* Li3BiO4 (I4/mmm): GW (G₀W₀@r2SCAN) computed direct gap E_g,dir 2.824 eV
* Fr2NiF6 (Fm-3m), +1.5% biaxial strain in the (001) plane, other dimensions held: DSH computed direct gap E_g,dir 8.377 eV
* ZrO2 (Pbcn): HSE06 computed direct gap E_g,dir 5.981 eV [lab value: ZrO2 (monoclinic, P21/c): smallest direct gap 5.3 eV (electron energy loss spectroscopy)]
* TlPbGeO3F (P-6m2): r2SCAN0 computed direct gap E_g,dir 4.921 eV